Simulation summary

Within hybrid DFT (HSE06), RbKOsO<sub>2</sub>F<sub>4</sub> [Cm] (at 16 GPa) is found to have a lattice constant a of 9.210 Å, a lattice constant b of 5.678 Å, a lattice constant c of 4.290 Å, a density of 6.259 g/cm³, a mean distance to the nearest neighbour of 2.019 Å and a shortest distance from K to its first shell of neighbours of 2.579 Å. HfTi<sub>3</sub>C<sub>2</sub>N<sub>2</sub> [Pmmm] (+0.5% isotropic strain within the (001) plane) was studied in DFT (r2SCAN), where its lattice constant a equals 3.115 Å, its lattice constant b equals 4.364 Å, its lattice constant c equals 6.196 Å, its density equals 7.377 g/cm³, its mean distance to the nearest neighbour equals 2.160 Å and its shortest distance from C to its first shell of neighbours equals 2.158 Å. Cu<sub>4</sub>Zn<sub>2</sub>SnGeSe<sub>8</sub> [C2] (at 1.5 GPa) was studied in hybrid DFT (HSE06) (remark: doubtful: the cell may not be fully relaxed), where its lattice constant a equals 7.968 Å, its lattice constant b equals 11.18 Å, its lattice constant c equals 7.975 Å, its density equals 5.646 g/cm³, its mean distance to the nearest neighbour equals 2.413 Å and its change in volume equals -2.635 %. Within DFT (PBEsol), MnPd<sub>4</sub>Pt [C2/m] (+2% isotropic strain within the (001) plane) is found to have a lattice constant a of 4.834 Å, a lattice constant b of 8.358 Å, a lattice constant c of 4.681 Å, a density of 12.64 g/cm³, a mean distance to the nearest neighbour of 2.717 Å and a shortest distance from Pt to its first shell of neighbours of 2.718 Å. TaSe<sub>5</sub> [Cmcm] (+0.5% isotropic strain within the (100) plane) was studied in r²SCAN+D3(BJ), where its lattice constant a equals 3.510 Å, its lattice constant b equals 13.51 Å, its lattice constant c equals 12.61 Å, its density equals 6.396 g/cm³, its mean distance to the nearest neighbour equals 2.521 Å and its shortest distance from Ta to its first shell of neighbours equals 2.603 Å. Within DFT (r2SCAN), Pd2Sb [Cmc21] is found to have a lattice constant a of 3.451 Å, a lattice constant b of 17.56 Å, a lattice constant c of 6.965 Å, a density of 10.53 g/cm³ and a mean distance to the nearest neighbour of 2.669 Å. As measured, it has a = 3.366, b = 17.523, c = 6.929 Å (powder X-ray diffraction, on the paper's own axes) and a density of 10.694 g/cm³ (naldrettite, calculated from X-ray cell). Within DFT (r2SCAN), Ga<sub>4</sub>N<sub>3</sub>P [R3m] is found to have a lattice constant a of 3.339 Å, a lattice constant c of 33.27 Å, a density of 5.457 g/cm³, a mean distance to the nearest neighbour of 1.994 Å, a shortest distance from N to its first shell of neighbours of 1.946 Å and a longest distance from N to its first shell of neighbours of 2.019 Å. H<sub>4</sub>Hg<sub>2</sub>N<sub>2</sub>BrCl [Pmm2] (+1.2% isotropic strain within the (001) plane) was studied in hybrid DFT (HSE06), where its lattice constant a equals 4.561 Å, its lattice constant b equals 6.946 Å, its lattice constant c equals 5.248 Å, its density equals 5.479 g/cm³, its mean distance to the nearest neighbour equals 1.526 Å and its shortest distance from H to its first shell of neighbours equals 1.023 Å. In3Al2PSb4 [C2] was studied in hybrid DFT (HSE06), where its lattice constant a equals 13.88 Å, its lattice constant b equals 6.250 Å, its lattice constant c equals 9.852 Å, its density equals 5.005 g/cm³, its mean distance to the nearest neighbour equals 2.589 Å and its β of the conventional cell equals 134.6 °. perovskite strontium ferrate(IV) (+1% isotropic strain within the (111) plane) was studied in DFT (r2SCAN), where its lattice constant a equals 3.853 Å, its density equals 5.560 g/cm³, its mean distance to the nearest neighbour equals 2.083 Å, its shortest distance from Fe to its first shell of neighbours equals 1.926 Å, its longest distance from Fe to its first shell of neighbours equals 1.926 Å and its strain normal to the (111) plane equals -0.544 %. Experiment gives unstrained SrFeO3 (perovskite, Pm-3m) a = 3.87 Å (cubic or pseudocubic perovskite cell; oxygen content given as 3-x) and a density of 5.488 g/cm³ (from unit-cell volume). Within hybrid DFT (HSE06), CaSnC<sub>2</sub>O<sub>6</sub> [R-3] (-1.5% isotropic strain within the (0001) plane) is found to have a lattice constant a of 5.033 Å, a lattice constant c of 18.11 Å, a density of 3.495 g/cm³, a mean distance to the nearest neighbour of 1.514 Å, a shortest distance from O to its first shell of neighbours of 1.285 Å and a longest distance from O to its first shell of neighbours of 1.285 Å. Within hybrid DFT (HSE06), BeCdHgSe<sub>3</sub> [P3m1] is found to have a lattice constant a of 4.109 Å, a lattice constant c of 10.27 Å, a density of 6.181 g/cm³, a mean distance to the nearest neighbour of 2.442 Å, a shortest distance from Se to its first shell of neighbours of 2.183 Å and a longest distance from Se to its first shell of neighbours of 2.635 Å. Within r²SCAN+D3(BJ), ZrSeTe [P2<sub>1</sub>/m] is found to have a lattice constant a of 6.586 Å, a lattice constant b of 3.889 Å, a lattice constant c of 6.737 Å, a density of 5.735 g/cm³ and a mean distance to the nearest neighbour of 2.752 Å. Within DFT (PBEsol), Fe<sub>4</sub>CoGa<sub>5</sub> [P4/mmm] (+2% isotropic strain within the (001) plane) is found to have a lattice constant a of 2.908 Å, a lattice constant c of 13.93 Å, a density of 8.891 g/cm³, a mean distance to the nearest neighbour of 2.481 Å, a shortest distance from Co to its first shell of neighbours of 2.487 Å and a longest distance from Co to its first shell of neighbours of 2.487 Å. Within DFT (r2SCAN), TaTiSi<sub>3</sub>C<sub>5</sub> [Cm] (uniaxially strained by -1% along [001]) is found to have a lattice constant a of 10.50 Å, a lattice constant b of 3.189 Å, a lattice constant c of 7.914 Å, a density of 5.353 g/cm³, a mean distance to the nearest neighbour of 1.915 Å and a shortest distance from Ta to its first shell of neighbours of 2.056 Å. Mg2Zn3S2Te3 [R3m] (-2% uniaxial strain along [1-100]) was studied in hybrid DFT (HSE06), where its lattice constant a equals 4.159 Å, its lattice constant c equals 52.23 Å, its density equals 4.343 g/cm³, its mean distance to the nearest neighbour equals 2.492 Å, its shortest distance from S to its first shell of neighbours equals 2.344 Å and its longest distance from S to its first shell of neighbours equals 2.516 Å. Within DFT (PBEsol), CdHgSe<sub>2</sub> [P-4m2] is found to have a lattice constant a of 4.330 Å, a lattice constant c of 12.22 Å, a density of 6.827 g/cm³ and a mean distance to the nearest neighbour of 2.647 Å. La<sub>6</sub>As<sub>2</sub>SbBi<sub>3</sub> [C2/m] (+2% isotropic strain within the (010) plane) was studied in DFT (r2SCAN), where its lattice constant a equals 20.40 Å, its lattice constant b equals 4.513 Å, its lattice constant c equals 9.379 Å, its density equals 6.850 g/cm³, its mean distance to the nearest neighbour equals 3.216 Å and its shortest distance from Bi to its first shell of neighbours equals 3.269 Å. SO<sub>3</sub> (sulfur trioxide) [P2<sub>1</sub>/c] (+3% isotropic strain within the (001) plane) was studied in r²SCAN+D3(BJ), where its lattice constant a equals 6.215 Å, its lattice constant b equals 4.157 Å, its lattice constant c equals 8.792 Å, its density equals 2.518 g/cm³, its mean distance to the nearest neighbour equals 1.459 Å and its shortest distance from O to its first shell of neighbours equals 1.402 Å. When SO3 (P21/c) is measured, a = 6.2, b = 4.06, c = 9.31 Å (X-ray diffraction, on the paper's own axes). When unstrained SO3 (asbestos-like form, P21/c) is measured, the density is 2.42 g/cm³. CB<sub>4</sub>Cl<sub>6</sub>O [R3m] (at 1 GPa) was studied in HSE06+D3, where its lattice constant a equals 10.81 Å, its lattice constant c equals 7.326 Å, its density equals 1.908 g/cm³, its mean distance to the nearest neighbour equals 1.609 Å, its shortest distance from Cl to its first shell of neighbours equals 1.738 Å and its longest distance from Cl to its first shell of neighbours equals 1.745 Å. In the lab, CB4Cl6O (R3m) at ambient pressure shows a = 11.15, c = 7.586 Å (292 K, diffraction). C<sub>2</sub>H<sub>6</sub>Zn [P2<sub>1</sub>/c] was studied in HSE06+D3 (remark: doubtful: two programs disagree under rVV10), where its lattice constant a equals 3.979 Å and its lattice constant c equals 7.581 Å. In the lab, C2H6Zn (P21/c) shows a = 7.457 Å (single crystal, 150 K, single-crystal X-ray diffraction, on the paper's own axes). Within DFT (r2SCAN), AuIn<sub>2</sub> [Pnma] (-1.6% isotropic strain within the (100) plane) is found to have a lattice constant a of 7.686 Å, a lattice constant b of 4.107 Å, a lattice constant c of 8.480 Å, a density of 10.59 g/cm³, a mean distance to the nearest neighbour of 2.792 Å and a shortest distance from In to its first shell of neighbours of 2.731 Å. Experiment gives unstrained AuIn2 (Fm-3m) a density of 10.3 g/cm³. 1T-niobium disulfide (uniaxially strained by -0.5% along [0001]) was studied in r²SCAN+D3(BJ), where its lattice constant a equals 3.366 Å, its lattice constant c equals 5.835 Å, its density equals 4.554 g/cm³, its mean distance to the nearest neighbour equals 2.470 Å, its shortest distance from Nb to its first shell of neighbours equals 2.470 Å and its longest distance from Nb to its first shell of neighbours equals 2.470 Å. In experiments on NbS2 (P-3m1), a = 3.42, c = 5.938 Å (film, 293 K, synchrotron powder XRD). In experiments on unstrained NbS2 (R3m), the density is 4.54 g/cm³. Within DFT (r2SCAN), AgTeS<sub>2</sub> [Pmn2<sub>1</sub>] (at 1 GPa) is found to have a lattice constant a of 3.599 Å, a lattice constant b of 7.459 Å, a lattice constant c of 7.183 Å, a density of 5.160 g/cm³, a mean distance to the nearest neighbour of 2.366 Å and a shortest distance from Te to its first shell of neighbours of 2.316 Å.